{"formula": "HfTiVN3", "sg": "I4mm, no. 107", "case": "+2.4% biaxial strain parallel to (001), zero out-of-plane strain", "xc": "rev-vdW-DF2", "density of states within about 0.2 eV of the Fermi level [states/eV per atom]": 0.580}
{"formula": "PtNiSi2", "sg": "Pmn2_1, no. 31", "case": "+3% [010] uniaxial strain, lateral dimensions fixed", "xc": "DFT (PBE)", "density of states within about 0.2 eV of the Fermi level [states/eV per atom]": 0.283, "energy relative to the unstrained cell [meV/atom]": 9.575, "uniaxial stress, positive in tension [GPa]": 7.152}
{"formula": "HgZnGaP2", "sg": "P2/m, no. 10", "xc": "DFT (PBEsol)", "density of states within about 0.2 eV of the Fermi level [states/eV per atom]": 0.352}
{"formula": "L10 AuAg", "sg": "P4/mmm, no. 123", "case": "+1.5% axial strain in the [100] direction", "xc": "DFT (LDA)", "density of states within about 0.2 eV of the Fermi level [states/eV per atom]": 0.291, "mean Fermi velocity [10⁵ m/s]": 12.21}
{"formula": "ZrNbCu2", "sg": "Amm2, no. 38", "xc": "DFT (r2SCAN)", "density of states within about 0.2 eV of the Fermi level [states/eV per atom]": 0.849, "mean Fermi velocity [10⁵ m/s]": 2.101}
{"formula": "Ag3Sb", "sg": "Pmmn, no. 59", "case": "+2% (010) biaxial strain", "xc": "DFT (LDA)", "density of states within about 0.2 eV of the Fermi level [states/eV per atom]": 0.234}
{"formula": "SrTiNi2As2", "sg": "R3m, no. 160", "xc": "DFT (PBE)", "density of states within about 0.2 eV of the Fermi level [states/eV per atom]": 0.333}
{"formula": "face-centered cubic Pd", "xc": "DFT (PBE)", "density of states within about 0.2 eV of the Fermi level [states/eV per atom]": 2.259, "mean Fermi velocity [10⁵ m/s]": 2.734, "shear modulus (Hill average) [GPa]": 44.20, "Young's modulus (Hill average) [GPa]": 122.1, "elastic constant C11 [GPa]": 203.9, "elastic constant C12 [GPa]": 154.4, "measured": "shear modulus 44 GPa (ultrasonic pulse-echo overlap), Young's modulus 115 GPa (fcc, 293 K, static), C11 227 GPa (single crystal), C12 176.1 GPa (0 K, low-temperature limit)"}